trigonal NbTiCrN3 [P-3m1], P-3m1 ordering, 33% unlike pairs
functional: PET-OMat-S (machine-learned potential)
compression modulus: 251 GPa

orthorhombic AlGa4In2As7 [Imm2]
functional: PET-OMat-S+D3(BJ) (machine-learned potential)
compression modulus: 63 GPa

MgO [P42/mnm]
functional: HSE
theoretical minimum direct energy gap: 5.270 eV
experiment: MgO (NaCl type, Fm-3m): band gap 8.0 eV

monoclinic Te2P2O9 [Cc], +1% strain applied along the [100] axis
functional: GGA-PBEsol
a-axis length: 5.432 Å
b lattice parameter: 13.60 Å
cell parameter along the c axis: 9.609 Å
theoretical density: 4.434 g/cc
mean distance to the closest neighbouring atom: 1.640 Å
shortest O–X distance (X in the first shell): 1.552 Å
experiment: Te2P2O9 (Cc): a = 5.382, b = 13.699, c = 9.587 Å (single crystal, 298 K, single-crystal X-ray diffraction, on the paper's own axes)